DFT results

CsNb2HO5 (Pna21), no spin | DFT (r2SCAN) | cell volume per atom 15.9 Å³/atom
SrMgPt (Pnma) | DFT (r2SCAN) | cell volume per atom 24.0 Å³/atom
ZrIrPt (Pnma) | DFT-PBEsol | cell volume per atom 16.3 Å³/atom
Tl2BiIBr4 (Pnma) | r2SCAN+rVV10 | cell volume per atom 32.9 Å³/atom
Pt3CdGa2 (P4/mmm) | DFT (r2SCAN) | cell volume per atom 15.7 Å³/atom
Li2Ge4Te5 (P-3m1) | r2SCAN+rVV10 | cell volume per atom 25.2 Å³/atom
HgBe2F6 (C2/c) | DFT (r2SCAN) | cell volume per atom 12.7 Å³/atom
SiTe (R3m), no spin | r2SCAN+rVV10 | cell volume per atom 24.7 Å³/atom
YbBe2Si2 (I4/mmm) | DFT (r2SCAN) | cell volume per atom 14.4 Å³/atom
Co2Be3 (R-3m) | DFT (r2SCAN) | cell volume per atom 8.6 Å³/atom
gallium (Imma) | DFT (r2SCAN) | cell volume per atom 19.0 Å³/atom [measured: Ga (Cmcm): volume 18.63 Å³/atom (220 K, diffraction)]
BaGaGeH (P3m1) | r2SCAN+rVV10 | cell volume per atom 21.0 Å³/atom
AuInS2 (R-3m) | r2SCAN+rVV10 | cell volume per atom 23.4 Å³/atom
sodium stannite (P2_1/c) | r2SCAN+rVV10 | cell volume per atom 17.0 Å³/atom
TaO2(OH) (Cc) | r2SCAN+rVV10 | cell volume per atom 10.0 Å³/atom
Th3In5 (Cmcm) | DFT-PBE | cell volume per atom 28.0 Å³/atom
LuYAg2S4 (Imm2) | r2SCAN+rVV10 | cell volume per atom 21.1 Å³/atom
ordered Rb0.25K0.25Na0.5Br (R-3m) | r2SCAN+rVV10 | cell volume per atom 31.1 Å³/atom
Mo3Mn (Pm-3n) | DFT (r2SCAN) | cell volume per atom 15.0 Å³/atom
AcHO (R-3m) | r2SCAN+rVV10 | cell volume per atom 17.5 Å³/atom
Cu6P2S (P-3m1) | DFT (r2SCAN) | cell volume per atom 13.7 Å³/atom
olivine-type Mg2GeSe4 | DFT (r2SCAN) | cell volume per atom 24.0 Å³/atom
Hg3Zn2(PO4)2 (P2_1/c) | r2SCAN+rVV10 | cell volume per atom 15.1 Å³/atom
TiCuSiAs (P4/nmm) | DFT (r2SCAN) | cell volume per atom 14.6 Å³/atom